Simulation summary

Task: estimate the PBEsol+SOC result for La₆GdSe₈ (space group Fm3̄m, #225).
Answer: average DOS within approximately ±0.4 eV of the Fermi level 0.751 states/eV per atom, max. atomic spin moment ms 6.632 μB and magnitude of the largest atomic orbital magnetic moment 0.311 μB

Q: What does r2SCAN give for BaRhRuSn₂ (space group P4/nmm, #129)?
A: The 589 nm reflectivity is 57.74 %, the k at 589 nm is 3.226, the refractive index at a wavelength of 193 nm is 1.788 and the k at 193 nm is 1.620.

Task: estimate the r2SCAN result for scheelite-type lanthanum orthoarsenate.
Answer: mean atomic volume 13 A^3/atom

Task: estimate the r2SCAN+rVV10 result for gallium monosulfide (space group R3̄m, #166) (+2% biaxial strain in (101̄0), no Poisson relaxation).
Answer: calculated band-gap energy 2.0 eV
Experiment gives GaS (3-layer polytype, R-3m) a band gap of 2.55 eV (film, room-temperature photoluminescence).